ZrTe5 in Cmcm by r2SCAN+D3(BJ) -> lattice constant a 4.016 Å, lattice constant b 14.75 Å, lattice constant c 13.67 Å, density 5.981 g/cm³, mean distance to the nearest neighbour 2.885 Å, shortest distance from Zr to its first shell of neighbours 2.962 Å; vs expt.: a = 3.98, b = 14.5, c = 13.72 Å (orthorhombic Cmcm, earlier experimental structure determination, on the paper's own axes), density 6.102 g/cm³ (X-ray lattice constants)
magnesium cadmium zinc oxide (Mg2Cd3ZnO6) in P2/m, #10, -1.5% [010] uniaxial strain by r2SCAN -> lattice constant a 5.621 Å, lattice constant b 3.139 Å, lattice constant c 8.044 Å, density 6.402 g/cm³, mean distance to the nearest neighbour 2.100 Å, shortest distance from O to its first shell of neighbours 1.915 Å
silver carbonate in P21/m, #11 by HSE06 -> lattice constant a 3.407 Å, lattice constant b 9.687 Å, lattice constant c 4.970 Å, density 5.627 g/cm³, mean distance to the nearest neighbour 1.590 Å, β of the conventional cell 97.19 °; vs expt.: a = 4.852, b = 9.549, c = 3.254 Å (295 K, synchrotron X-ray powder diffraction, on the paper's own axes), density 6.077 g/cm³ (monoclinic, 293 K)
SeSnTe in C2/m, #12, ε_biax = +1% in the (100) plane by PBEsol -> lattice constant a 12.91 Å, lattice constant b 4.100 Å, lattice constant c 7.156 Å, density 6.550 g/cm³, mean distance to the nearest neighbour 2.856 Å, shortest distance from Te to its first shell of neighbours 2.967 Å
Rh6Pt in C2/m, -0.8% uniaxial strain along [010] by r2SCAN -> lattice constant a 8.563 Å, lattice constant b 3.788 Å, lattice constant c 6.060 Å, density 13.87 g/cm³, mean distance to the nearest neighbour 2.673 Å, shortest distance from Rh to its first shell of neighbours 2.668 Å
CaSiF6 in R-3, +2% uniaxial strain along [0001] by HSE06 (remark: doubtful: two programs disagree under PBEsol) -> lattice constant a 5.454 Å; vs expt.: unstrained CaSiF6 (R-3): a = 5.35, c = 13.583 Å (laboratory powder X-ray diffraction)
Ta-Ti-Ir compound TaTiIr10 in Pmmm, #47, ε_biax = +1% in the (001) plane by r2SCAN -> lattice constant a 3.908 Å, lattice constant b 3.914 Å, lattice constant c 11.54 Å, density 20.23 g/cm³, mean distance to the nearest neighbour 2.714 Å, shortest distance from Ti to its first shell of neighbours 2.696 Å
C7H8N4Te in P21, #4, ε_biax = -3% in the (010) plane by HSE06+D3 -> lattice constant a 4.401 Å, lattice constant b 5.921 Å, lattice constant c 16.94 Å, density 2.076 g/cm³, mean distance to the nearest neighbour 1.206 Å, shortest distance from C to its first shell of neighbours 1.080 Å
Sr-Ca-Mg-Al compound SrCaMgAl7 in P-4m2, #115, at a pressure of 6 GPa by r2SCAN -> lattice constant a 4.252 Å, lattice constant c 22.43 Å, density 2.793 g/cm³, mean distance to the nearest neighbour 2.702 Å, shortest distance from Ca to its first shell of neighbours 3.237 Å, longest distance from Ca to its first shell of neighbours 3.557 Å
vanadium platinum boride (V3PtB4) in Pmmm, #47, ε_biax = -3% in the (001) plane by r2SCAN -> lattice constant a 2.886 Å, lattice constant b 3.015 Å, lattice constant c 8.438 Å, density 8.844 g/cm³, mean distance to the nearest neighbour 1.990 Å, shortest distance from Pt to its first shell of neighbours 2.411 Å
Hf2TiNiSi4 in Pmm2 by r2SCAN -> lattice constant a 3.738 Å, lattice constant b 6.787 Å, lattice constant c 4.859 Å, density 7.757 g/cm³, mean distance to the nearest neighbour 2.468 Å
Ga8GeO4Si3 in C2, #5, ε_biax = -3% in the (100) plane by r2SCAN -> lattice constant a 7.299 Å, lattice constant b 10.20 Å, lattice constant c 6.915 Å, density 5.022 g/cm³, mean distance to the nearest neighbour 2.116 Å, shortest distance from Ga to its first shell of neighbours 2.036 Å
AsHgSb in P3m1, #156, ε_biax = -1% in the (0001) plane by r2SCAN -> lattice constant a 4.006 Å, lattice constant c 5.847 Å, density 8.118 g/cm³, mean distance to the nearest neighbour 2.865 Å, shortest distance from Hg to its first shell of neighbours 3.132 Å, longest distance from Hg to its first shell of neighbours 3.248 Å
MgSiO3 post-perovskite in Cmcm, at 3 GPa by HSE06 -> lattice constant a 2.669 Å, lattice constant b 9.033 Å, lattice constant c 6.615 Å, density 4.180 g/cm³, mean distance to the nearest neighbour 1.834 Å, shortest distance from O to its first shell of neighbours 1.779 Å; vs expt.: MgSiO3 (enstatite, Pbca) at ambient pressure: density 3.19 g/cm³ (initial density before shock)
Mo-Co-Cu compound Mo3Co3Cu in R3m, #160, at a pressure of 8 GPa by PBEsol -> lattice constant a 2.611 Å, lattice constant c 44.03 Å, density 10.12 g/cm³, mean distance to the nearest neighbour 2.517 Å, shortest distance from Mo to its first shell of neighbours 2.517 Å, longest distance from Mo to its first shell of neighbours 2.904 Å
BrCl3Sn in Pmn21, #31, at a pressure of 2 GPa by HSE06+D3 -> lattice constant a 7.399 Å, lattice constant b 6.480 Å, lattice constant c 6.103 Å, density 3.462 g/cm³, mean distance to the nearest neighbour 2.313 Å, shortest distance from Cl to its first shell of neighbours 2.287 Å